formula	space group	system	method	result	lab value
Sr12Al14O32Te	I-4	-	r2SCAN	computed band gap 1.90 eV	-
cubic PdMn3	Pm-3n	-	r2SCAN	net moment 0.00 μB per atom	-
trigonal Mo2Zr9Ba12O36	P-3m1	-	r2SCAN (on a learned potential's structures, which DFT didn't relax again where its forces were small, with any size correction from that potential's own relaxations)	migration barrier for interstitial Cu along the easiest path 2.30 eV	-
Ti13Nb3As12	R3	-	r2SCAN	bulk modulus 142 GPa	-
monoclinic Mn4Mg35GeO40	C2/m	-	r2SCAN+U, without spin-orbit coupling, over all directions	mean electron mass 39.91 electron masses	-
ZnGaPS	Pmm2	-	r2SCAN	density 4.12 g/cm³; energy above competing phases 21 meV/atom; cohesive energy 3.40 eV/atom	-
Sr3SnTe4	R3m	-	r2SCAN+rVV10	shear modulus 19 GPa; Young's modulus 48 GPa	-
monoclinic Zr3Ca2O8	C2/m	-	HSE06	energy of formation -3.38 eV per atom	-
monoclinic W11CrAl8O48	P2	-	r2SCAN	volume 15.3 Å³ per atom	-
orthorhombic GaMo2B2	Pmmn	V_Ga^{0} center, Ga-rich conditions	r2SCAN	defect formation energy 0.14 eV	-
bixbyite In2O3	Ia-3	-	HSE06	computed least direct gap 2.63 eV; density 7.07 g/cm³; energy above competing phases -533 meV/atom	band gap = 2.7 eV (cubic bixbyite, single crystal, photoemission), density = 7040 kg/m³ (cubic)
orthorhombic Zn2CdF6	Pnma	-	r2SCAN	shear modulus 32 GPa; Young's modulus 87 GPa	-
NaNbTe2	P63/mmc	-	r2SCAN+rVV10	volume 25.1 Å³ per atom	-
hexagonal Pd6HfTh	P6_3/mmc	-	r2SCAN	energy of formation -0.88 eV per atom	-
Mg4TeSe3	P3m1	-	r2SCAN+rVV10	energy of formation -1.33 eV per atom	-
CaZr4Al2C3	P-3m1	-	r2SCAN	volume 17.4 Å³ per atom	-